XA-type Fe2CoSi
functional: vdW-DF2
a: 5.716 angstrom
expt.: a = 5.64 Å (polycrystal, 295 K, powder X-ray diffraction)

perovskite KZnF3
functional: HSEsol
a: 4.022 angstrom
expt.: a = 4.06 Å (perovskite, cubic perovskite cell)

BiNbO4 in Pnna
functional: DFT-r2SCAN
a: 5.710 angstrom
lattice constant b: 11.728 angstrom
lattice parameter c: 5.016 angstrom
expt.: a = 5.683, b = 11.717, c = 4.985 Å (diffraction, on the paper's own axes)

GdScS3 in Pnma, orthorhombic
functional: BLYP
a: 7.125 angstrom
lattice constant b: 9.754 angstrom
lattice parameter c: 6.574 angstrom
expt.: a = 7.036, b = 9.457, c = 6.383 Å (diffraction, on the paper's own axes)

antifluorite Be2C
functional: SCAN
a: 4.315 angstrom
expt.: a = 4.339 Å (cubic)

CoP3 in Im-3, cubic
functional: vdW-DF-cx
a: 7.672 angstrom
expt.: a = 7.706 Å (skutterudite)

Tl2O in R-3m, rhombohedral
functional: HSE06+D3
a: 3.474 angstrom
lattice parameter c: 37.465 angstrom
expt.: a = 3.516, c = 37.84 Å (diffraction)

higher manganese silicide Mn15Si26
functional: BLYP
a: 5.572 angstrom
lattice parameter c: 66.194 angstrom
expt.: a = 5.525 Å (298 K)

NbI5 in P-1
functional: DFT-PBE
a: 7.648 angstrom
lattice constant b: 8.173 angstrom
lattice parameter c: 10.764 angstrom
α: 109.59 °
unit-cell angle β: 91.02 °
lattice angle γ: 115.83 °
expt.: a = 7.591, b = 10.322, c = 6.977 Å (X-ray diffraction, on the paper's own axes)

karrooite (MgTi2O5) in Cmcm
functional: revPBE+D3
a: 3.729 angstrom
lattice constant b: 9.753 angstrom
lattice parameter c: 10.030 angstrom
expt.: a = 3.745, b = 9.728, c = 9.99 Å (diffraction, on the paper's own axes)

PbCrO4 in P21/c
functional: PBE+D3
remark: D3 may have made this false
a: 6.834 angstrom
lattice constant b: 7.478 angstrom
lattice parameter c: 8.764 angstrom
unit-cell angle β: 127.21 °
expt.: b = 7.406 Å (4.5 K, time-of-flight neutron powder diffraction, on the paper's own axes)

Li2PbGeS4 in I-42m, tetragonal
functional: MS2
a: 6.495 angstrom
lattice parameter c: 7.795 angstrom
expt.: a = 6.522, c = 7.76 Å (tetragonal, 173 K)

Zr5Ge3 in P63/mcm, hexagonal
functional: RPBE
a: 8.146 angstrom
lattice parameter c: 5.670 angstrom
expt.: a = 7.99 Å (Mn5Si3 type, at 31.2% Ge)

defect chalcopyrite ZnGa2Se4
functional: DFT-r2SCAN
a: 5.569 angstrom
lattice parameter c: 10.929 angstrom
expt.: a = 5.496, c = 10.99 Å (defect chalcopyrite, 298 K, structure uncertain)

montebrasite (LiAl(PO4)(OH))
functional: BLYP
a: 5.119 angstrom
lattice constant b: 5.284 angstrom
lattice parameter c: 7.191 angstrom
α: 106.60 °
unit-cell angle β: 109.30 °
lattice angle γ: 97.82 °
expt.: a = 5.18, b = 7.15, c = 5.04 Å (triclinic montebrasite, structure determination from earlier work, on the paper's own axes)

Sc5Ge3 in P63/mcm, hexagonal
functional: r2SCAN+D3
a: 7.896 angstrom
lattice parameter c: 5.854 angstrom
expt.: a = 7.94, c = 5.88 Å (hexagonal)

KNb3O8 in Cmcm, orthorhombic
functional: r2SCAN+rVV10
a: 3.792 angstrom
lattice constant b: 21.175 angstrom
lattice parameter c: 8.901 angstrom
expt.: a = 3.799, b = 21.16, c = 8.903 Å (diffraction, on the paper's own axes)

hexagonal MnPtGa
functional: DFT-PBEsol
a: 4.289 angstrom
lattice parameter c: 5.390 angstrom
expt.: a = 4.334, c = 5.583 Å (single crystal, 300 K, single-crystal X-ray diffraction)

CaZn2P2 in P-3m1, trigonal
functional: DFT-PBEsol
a: 3.983 angstrom
lattice parameter c: 6.729 angstrom
expt.: a = 4.038, c = 6.836 Å (CaAl2Si2 type, X-ray diffraction)

Re2C in P63/mmc, hexagonal
functional: BEEF-vdW
a: 2.859 angstrom
lattice parameter c: 9.898 angstrom
expt.: a = 2.842, c = 9.858 Å (powder XRD)

CsSbS2 in P21/c, monoclinic
functional: r2SCAN+D4
a: 7.680 angstrom
lattice constant b: 9.834 angstrom
lattice parameter c: 7.108 angstrom
unit-cell angle β: 101.80 °
expt.: a = 7.715, c = 7.059 Å (structure determination, on the paper's own axes)

PbVO3Cl in Pnma, orthorhombic
functional: B3LYP
a: 10.961 angstrom
lattice constant b: 5.299 angstrom
lattice parameter c: 7.879 angstrom
expt.: a = 10.022, b = 5.288, c = 7.171 Å (single crystal, 153 K, single-crystal X-ray diffraction, on the paper's own axes)

chalcopyrite AgAlSe2 in I-42d, tetragonal
functional: HSE06+D3
a: 5.928 angstrom
lattice parameter c: 10.773 angstrom
expt.: a = 5.968 Å

Tm2ZnS4 in Pnma, orthorhombic
functional: DFT-PBEsol
a: 13.197 angstrom
lattice constant b: 7.693 angstrom
lattice parameter c: 6.203 angstrom
expt.: a = 13.308, b = 7.769, c = 6.285 Å (diffraction, on the paper's own axes)

BaV2O6·H2O in P212121, orthorhombic
functional: vdW-DF3-opt2
a: 7.357 angstrom
lattice constant b: 8.981 angstrom
lattice parameter c: 9.744 angstrom

BaSn2S5 in Pccn, orthorhombic
functional: optB86b-vdW
a: 6.703 angstrom
lattice constant b: 10.704 angstrom
lattice parameter c: 11.257 angstrom
expt.: a = 6.674, b = 10.607, c = 11.394 Å (293 K, diffraction, on the paper's own axes)

Ga2SnGeS6 in Fdd2, orthorhombic
functional: r2SCAN+D3
a: 7.180 angstrom
lattice constant b: 45.401 angstrom
lattice parameter c: 11.634 angstrom
expt.: a = 7.229, b = 45.366, c = 11.607 Å (298 K, diffraction, on the paper's own axes)

chalcopyrite AgGaSe2 in I-42d
functional: AM05
a: 5.937 angstrom
lattice parameter c: 11.145 angstrom
expt.: a = 5.985, c = 10.9 Å (chalcopyrite, 298 K)

CrB-type ScSi in Cmcm
functional: revTPSS
a: 3.961 angstrom
lattice constant b: 9.853 angstrom
lattice parameter c: 3.647 angstrom
expt.: a = 3.988, b = 9.882, c = 3.659 Å (powder, experimental cell quoted from ICSD 42946, on the paper's own axes)

Rb2Zn3(SeO3)4 in P21/c, monoclinic
functional: B3LYP
a: 14.375 angstrom
lattice constant b: 7.332 angstrom
lattice parameter c: 15.281 angstrom
unit-cell angle β: 94.98 °

PtAs2 in Pa-3, cubic
functional: HSE06+D3
a: 5.905 angstrom
expt.: a = 5.95 Å (C2 (pyrite type), diffraction)

KSbSe2 in P-1, triclinic
functional: DFT-r2SCAN
a: 6.537 angstrom
lattice constant b: 6.531 angstrom
lattice parameter c: 12.518 angstrom
α: 98.61 °
unit-cell angle β: 99.11 °
lattice angle γ: 102.94 °